Computed values

According to PET-OMat-S (machine-learned potential), CsRbLi$_4$BiSb in Pmm2, orthorhombic (pressure: 4 GPa) (remark: without LO-TO splitting) has a highest Γ-point phonon frequency of 432 cm⁻¹.
Measurements on unstrained Na3MoO3F3 (R3) find a = 5.631, c = 14.546 Å (diffraction). According to r2SCAN meta-GGA, Na$_3$MoO$_3$F$_3$ in R3, rhombohedral (biaxially strained by -1.5% in the (0001) plane) has a lattice constant a of 5.507 Å, a lattice parameter c of 14.75 Å, a density ρ of 3.472 g/cm3, a mean nearest-neighbour distance of 2.013 Å, a minimum distance from Na to its nearest neighbors of 2.228 Å and a longest Na bond length in the first coordination shell of 2.428 Å.
At the PBEsol+DMFT level, ordered W$_{0.5}$Mo$_{0.5}$Pt in P4/mmm, tetragonal shows a max. long-lived d moment (PM state) of 0.130 μ_B, a maximum equal-time d-shell moment of 1.770 μ_B and a QP mass enhancement of 1.059.
According to PET-OMat-S (machine-learned potential), ordered Mg$_{0.4}$Cd$_{0.6}$Te in I$\bar{4}$m2, tetragonal has an average volume per atom of 35.6 Å3/atom.
At the evGW0@r2SCAN level, BeCd$_3$TeS$_3$ in R3m, rhombohedral shows a calculated minimum direct energy gap of 2.279 eV.
According to DFT (PBEsol), NaTlCdSe$_2$ in C2/m, monoclinic has an electron band mass of 0.21 m₀.
At the B3LYP level, TiSnS$_2$Te$_2$ in C2, monoclinic shows a calculated E$_{gap}$ of 2.13 eV.
According to DFT-LDA, RbGaH$_4$ in F$\bar{4}$3m, cubic (biaxially strained by +0.5% in the (111) plane) has an average volume per atom of 15.6 Å3/atom.
According to MACE-MPA-0 (machine-learned potential), SrMgS$_2$O$_8$ in R$\bar{3}$, rhombohedral (biaxially strained by -1.5% in the (0001) plane) (remark: without LO-TO splitting) has a highest Γ-point phonon frequency of 1115 cm⁻¹.
At the DFT (PBEsol) level, TaTiMo$_2$ in C2/m, monoclinic (lattice fixed to that of TaWMo$_2$) shows a DOS within ~0.2 eV of E$_F$ of 1.172 states/eV per atom, a Fermi velocity averaged over the Fermi surface of 4.423 10⁵ m/s, a Drude plasma energy ħω_p averaged over directions of 7.159 eV and an orientation-averaged ρλ product of 5.431 10⁻¹⁶ Ω m².
At the DFT (PBEsol) level, Cs$_2$AuI in R3m, rhombohedral shows an average volume per atom of 49.8 Å3/atom.
At the DFT-LDA level, TiSnO$_4$ in I$\bar{4}$m2, tetragonal (biaxially strained by +1.5% in the (001) plane) shows an energy relative to the unstrained structure of 4.231 meV atom⁻¹ and an average in-plane stress (tensile positive) of 3.806 GPa.
According to HSE06 hybrid DFT, ordered Sr$_{0.5}$Ca$_{0.5}$PbO$_3$ in Pmc2$_1$, orthorhombic has a calculated E$_{gap}$ of 1.59 eV.
At the PBEsol+DMFT level, MgMo$_2$Si$_2$ in P4/mbm, tetragonal shows a max. long-lived d moment (PM state) of 0.060 μ_B, a maximum equal-time d-shell moment of 1.679 μ_B and a QP mass enhancement of 1.090.
Measurements on CdSe (P63mc) find a formation enthalpy of -144.4 kJ/mol (298 K, third-law analysis of optical vapour pressures and published emf data). At the HSE06 hybrid DFT level, cadmium(II) selenide in R3m, rhombohedral (remark: doubtful: it includes the strain energy of another functional's geometry) shows a formation enthalpy of -0.77 eV per atom.
At the r2SCAN+D3(BJ) level, Ti$_2$GeAsTe$_2$ in P$\bar{4}$m2, tetragonal (lattice fixed to that of Ti$_2$SiAsTe$_2$) shows a calculated E$_{gap}$ of 0.00 eV.
According to DFT (PBEsol), ZrHf2SSe5 in P3m1 (remark: doubtful: the gap is so narrow that the bands may be inverted) has a hole effective mass (harmonic mean over directions) of 0.247 m₀.
According to DFT-LDA, MgIn$_2$HfO$_6$ in R3, rhombohedral (remark: doubtful) has a hole effective mass (harmonic mean over directions) of 2.579 m₀.
According to SOGGA, Al$_4$Pb in I4/m, tetragonal has a DOS within ~0.2 eV of E$_F$ of 0.447 states/eV per atom.
At the SCAN level, ordered Sc$_{0.5}$Al$_{0.5}$N in P$\bar{4}$m2, tetragonal (biaxially strained by +1% in the (001) plane) shows an average volume per atom of 12.4 Å3/atom.
At the DFT (PBEsol) level, InAlTe$_3$ in Cc, monoclinic (remark: without LO-TO splitting) shows a highest Γ-point phonon frequency of 341 cm⁻¹.
According to DFT (PBEsol), dilead trioxide in P2$_1$/c, monoclinic (+2% strain applied along the [100] axis) has an energy relative to the unstrained structure of 2.075 meV atom⁻¹ and a σ$_{uniaxial}$ (tensile > 0) of 2.136 GPa.
At the DFT (PBEsol) level, VPd$_2$ in Cmcm, orthorhombic shows a calculated E$_{gap}$ of 0.00 eV.
According to DFT (PBEsol), TaReMoP$_3$ in Cm, monoclinic has a calculated E$_{gap}$ of 0.00 eV.